Calculated properties

Formula & Symmetry & Case & Theory & Remark & Result & experiment \\
\hline
Zr6Pb2O & P-3m1 & - & PET-MAD-S 1.6 (machine-learned potential) & - & compression modulus 108 GPa & - \\
TiRuAl$_2$ & F-43m, #216 & +1.5% biaxial strain parallel to (111) & hybrid DFT (HSE06) & - & electron effective mass 0.39 m₀ & - \\
MgHg$_5$SeTe$_5$ & P3m1, #156 & -2.25% axial strain along [1-100] at fixed cross-section & DFT-PBEsol & - & total energy per atom referenced to zero strain 3.400 meV atom⁻¹; applied uniaxial stress (σ > 0 for tension) -1.492 GPa & - \\
AlNbO$_4$ & Cmcm, #63 & - & DFT-PBEsol & - & harmonic average of the effective mass of holes over crystal directions 1.360 m₀; G$_{Hill}$ 50.95 GPa; Young's modulus (Voigt–Reuss–Hill average) 130.4 GPa; ν$_{VRH}$ 0.280; speed of sound (longitudinal, polycrystalline) 6.202 km/s; speed of sound (shear waves, polycrystal) 3.431 km/s & - \\
NbRu$_3$ & I4/mmm, #139 & -3.6% [001] uniaxial strain & DFT (r2SCAN) & - & ⟨ε$_⊥$⟩ 1.393 % & - \\
Ti$_3$AlTe$_6$ & R-3, #148 & - & DFT (r2SCAN) & - & heat of formation -0.7 eV atom⁻¹ & - \\
Ag4Ga4Se7Te & P3m1 & on the lattice of In4Ga4Se7Te & rev-vdW-DF2 & - & nearest-neighbor distance averaged over all atoms 2.543 Å; Ag-site bond length averaged over the 4 nearest neighbours 2.545 Å & - \\
BaLaS$_2$F & P4/nmm, #129 & - & PET-MAD-S 1.6+D3(BJ) (machine-learned potential) & - & G$_{Hill}$ 20.23 GPa; Young's modulus (Voigt–Reuss–Hill average) 53.79 GPa; stiffness matrix element C11 97.59 GPa; stiffness matrix element C12 39.15 GPa; stiffness matrix element C13 35.66 GPa; stiffness matrix element C33 66.61 GPa & - \\
MnFe$_6$Co & P4/mmm, #123 & - & MEAM (force field) & - & stiffness matrix element C44 124.1 GPa; ν$_{VRH}$ 0.306; speed of sound (longitudinal, polycrystalline) 5.987 km/s; speed of sound (shear waves, polycrystal) 3.164 km/s; θ$_D$^el 463.5 K & - \\
In3NP2 & P3m1 & +1.6% biaxial strain in the (0001) plane, other dimensions held & hybrid DFT (HSE06) & - & calculated energy band gap 0.0 eV & - \\
OsRuRh8 & P2/m & -3% biaxial strain in the (100) plane, other dimensions held & OFR2 & doubtful: the average over energy may be far from the value at the Fermi level itself, and can even change the other way & DOS near E$_F$ (about ±0.2 eV) 1.071 states/eV per atom & - \\
TlNbO4 & P2/c & - & hybrid DFT (HSE06) & - & density ρ 7.872 g/cc; nearest-neighbor distance averaged over all atoms 1.954 Å; a 4.969 Å; cell length b 5.901 Å; lattice constant c 5.201 Å; conventional unit cell angle β 91.84 ° & - \\
Pb4Si7C & Pm & - & DFT-PBEsol & - & calculated energy band gap 0.0 eV & - \\
Heusler FeCo$_2$Ge & Fm-3m, #225 & +2% biaxial strain in (001), no Poisson relaxation & PBEsol+DMFT & - & largest long-lived d-shell local moment in the paramagnetic state 2.572 Bohr magnetons; largest instantaneous d-shell moment m$_{inst}$ 2.761 Bohr magnetons & - \\
Ni$_6$Ga$_2$Cd & C2/m, #12 & - & DFT-PBEsol & without LO-TO splitting & maximum zone-center phonon frequency (no LO-TO splitting) 261 cm-1 & - \\
Mn$_4$Pd$_8$MgGaBi$_2$ & C2/m, #12 & - & HISS & - & magnetic moment 1.2 Bohr magnetons per atom & - \\
Be2HgZn2Se5 & R3m & - & SevenNet-l3i5 (machine-learned potential) & - & average volume per atom 22 Å³/atom & - \\
cubic antiperovskite Ca$_3$GeO & - & +3% biaxial strain in (001), no Poisson relaxation & HSE12s & - & calculated direct band gap 0.345 eV & Ca3GeO (Imma): optical gap = 0.8 eV (from a Tauc plot for a direct gap, at room temperature, by diffuse reflectance, on a pressed powder) \\
N-Nb$_2$O$_5$ & - & - & MACE-MPA-0 (machine-learned potential) & - & average volume per atom 15 Å³/atom & Nb2O5 (C2/c): volume = 11.91 Å³/atom (diffraction) \\
Hf$_3$ZrS$_8$ & R-3m, #166 & - & rev-vdW-DF2 & - & calculated energy band gap 0.8 eV & - \\
MgZn$_3$SeTe$_3$ & Amm2, #38 & - & DFT-PBEsol & - & average volume per atom 28 Å³/atom & - \\
FeCo3 & Pmmn & at 7.5 GPa & DFT-PBEsol & - & DOS near E$_F$ (about ±0.4 eV) 1.616 states/eV per atom; spin polarization around the Fermi energy 9.72 %; highest spin magnetic moment among all atomic sites 2.157 Bohr magnetons & - \\
BeHg$_3$Te$_3$S & R3m, #160 & - & DFT-PBEsol & - & harmonic average of the effective mass of holes over crystal directions 0.114 m₀ & - \\
Pt$_5$Ag & Cmmm, #65 & - & rVV10 & doubtful: it includes the strain energy of another functional's geometry & heat of formation 0.0 eV atom⁻¹ & - \\
Mn$_5$Si$_2$Al & I4/mmm, #139 & - & DFT-PBEsol & - & magnetic moment 0.7 Bohr magnetons per atom & - \\
FeAu$_2$In & Pmmm, #47 & +1.5% [100] uniaxial strain & DFT (r2SCAN) & - & magnetic moment 0.0 Bohr magnetons per atom & - \\
Ru$_2$CoNiAl$_4$ & P4mm, #99 & - & DFT-PBEsol & - & compression modulus 198 GPa & - \\
wurtzite-derived Mg$_2$PN$_3$ & - & - & N12 & - & energy at which optical absorption first reaches 10 per micrometre 5.225 eV; 589 nm reflectivity 12.69 %; refractive index at a wavelength of 589 nm 2.107; absorption index k at 589 nm 0.000; refractive index at a wavelength of 193 nm 2.731; absorption index k at 193 nm 0.903 & - \\
Mn$_3$FeZn$_{12}$ & Im-3m, #229 & - & DFT-PBEsol & doubtful & highest spin magnetic moment among all atomic sites 2.613 Bohr magnetons & - \\
Hf$_3$Bi$_2$Sb & Cmcm, #63 & - & vdW-DF3-opt1 & - & DOS near E$_F$ (about ±0.4 eV) 0.531 states/eV per atom & - \\
Fe$_2$InGa$_3$Se$_8$ & C2, #5 & ferromagnetic & rev-vdW-DF2 & doubtful: it includes the strain energy of another functional's geometry & heat of formation -0.4 eV atom⁻¹ & - \\
Co5Ni3Ag2 & Amm2 & on the lattice of Co5Ni3Cu2 & DFT (r2SCAN) & - & calculated energy band gap 0.0 eV & - \\